Calculated properties

Task: estimate the PBE result for BaMnSb2 in I4/mmm.
Answer: maximum magnetic moment on an individual atom 3.78 Bohr magnetons, saturation magnetisation μ_0M_s 0.00 T, magnitude of the spin polarization at the Fermi level 0.0 % and lowest energy among non-FM spin configurations, referenced to FM -366 meV per magnetic atom
When it is measured, the ordered moment is 3.95 μB (for Mn, at 4 K, by neutron diffraction, on a single crystal).

Task: estimate the r2SCAN result for Cs3Mn2O8 in R-3m (remark: the magnetic order is undecided).
Answer: maximum magnetic moment on an individual atom 0.40 Bohr magnetons, saturation magnetisation μ_0M_s 0.05 T, magnitude of the spin polarization at the Fermi level 100 % and lowest energy among non-FM spin configurations, referenced to FM 4 meV per magnetic atom

Q: What does r2SCAN give for Sr12Ni2Sn5 in P-6?
A: The maximum magnetic moment on an individual atom is 0.17 Bohr magnetons, the saturation magnetisation μ_0M_s is 0.01 T, the magnitude of the spin polarization at the Fermi level is 49 % and the lowest energy among non-FM spin configurations, referenced to FM is 2 meV per magnetic atom.

Q: What does r2SCAN+U give for K2NiPdF6 in P4/m?
A: The maximum magnetic moment on an individual atom is 1.70 Bohr magnetons and the saturation magnetisation μ_0M_s is 0.00 T.

Q: What does r2SCAN give for Fe6ZnInH2 in P4/mmm?
A: The maximum magnetic moment on an individual atom is 2.45 Bohr magnetons, the saturation magnetisation μ_0M_s is 1.63 T, the magnitude of the spin polarization at the Fermi level is 6 % and the lowest energy among non-FM spin configurations, referenced to FM is 58 meV per magnetic atom.

Q: What does r2SCAN give for La6CoSi3 in C2/m?
A: The maximum magnetic moment on an individual atom is 1.31 Bohr magnetons, the saturation magnetisation μ_0M_s is 0.00 T, the magnitude of the spin polarization at the Fermi level is 0.0 % and the lowest energy among non-FM spin configurations, referenced to FM is -6 meV per magnetic atom.

Q: What does r2SCAN+U give for GdMnO3 in Pnma?
A: The maximum magnetic moment on an individual atom is 6.85 Bohr magnetons, the saturation magnetisation μ_0M_s is 0.60 T and the lowest energy among non-FM spin configurations, referenced to FM is -11 meV per magnetic atom.

Q: What does PBE give for NaGdZnS3 in Cmcm?
A: The maximum magnetic moment on an individual atom is 6.87 Bohr magnetons, the saturation magnetisation μ_0M_s is 0.00 T and the lowest energy among non-FM spin configurations, referenced to FM is -4.8 meV per magnetic atom.

Q: What does r2SCAN+U give for Mn2FeCr3O8 in R-3m?
A: The maximum magnetic moment on an individual atom is 3.99 Bohr magnetons.

Q: What does PBE give for cubic perovskite KUO3?
A: The maximum magnetic moment on an individual atom is 0.89 Bohr magnetons, the saturation magnetisation μ_0M_s is 0.00 T and the lowest energy among non-FM spin configurations, referenced to FM is -7 meV per magnetic atom.
As measured, it has an ordered moment of 0.2 μB (for U, roughly, at a low temperature, by neutron diffraction, on a powder).

Q: What does r2SCAN+U give for BaNi2Si2O8 in P-1?
A: The maximum magnetic moment on an individual atom is 1.05 Bohr magnetons, the saturation magnetisation μ_0M_s is 0.00 T and the lowest energy among non-FM spin configurations, referenced to FM is -11 meV per magnetic atom.

Q: What does r2SCAN give for η-Fe5Si3?
A: The maximum magnetic moment on an individual atom is 2.46 Bohr magnetons, the saturation magnetisation μ_0M_s is 0.00 T, the magnitude of the spin polarization at the Fermi level is 0.0 % and the lowest energy among non-FM spin configurations, referenced to FM is -11 meV per magnetic atom.
Measurements on Fe5Si3 (P63/mcm) find an ordered moment of 1.55 μB (D8_8 (Mn5Si3 type), for Fe, 0 K, 6g site) and a saturation magnetisation of 0.75 T.

Task: estimate the PBE+U result for Cs2MnPdCl6 in I4/mmm.
Answer: maximum magnetic moment on an individual atom 4.34 Bohr magnetons, saturation magnetisation μ_0M_s 0.00 T and lowest energy among non-FM spin configurations, referenced to FM -9 meV per magnetic atom

Task: estimate the r2SCAN+U result for GaAl2CrO6 in Cm.
Answer: maximum magnetic moment on an individual atom 2.38 Bohr magnetons, saturation magnetisation μ_0M_s 0.00 T and lowest energy among non-FM spin configurations, referenced to FM -8.9 meV per magnetic atom

Task: estimate the PBE result for Cr3Co3SiAs2 in P-62m.
Answer: maximum magnetic moment on an individual atom 2.48 Bohr magnetons, saturation magnetisation μ_0M_s 0.32 T, magnitude of the spin polarization at the Fermi level 13 % and lowest energy among non-FM spin configurations, referenced to FM -80 meV per magnetic atom

Q: What does r2SCAN+U give for Cs2NaCoF6 in R-3m (remark: the magnetic order is undecided)?
A: The maximum magnetic moment on an individual atom is 3.17 Bohr magnetons, the saturation magnetisation μ_0M_s is 0.00 T and the lowest energy among non-FM spin configurations, referenced to FM is 0.0 meV per magnetic atom.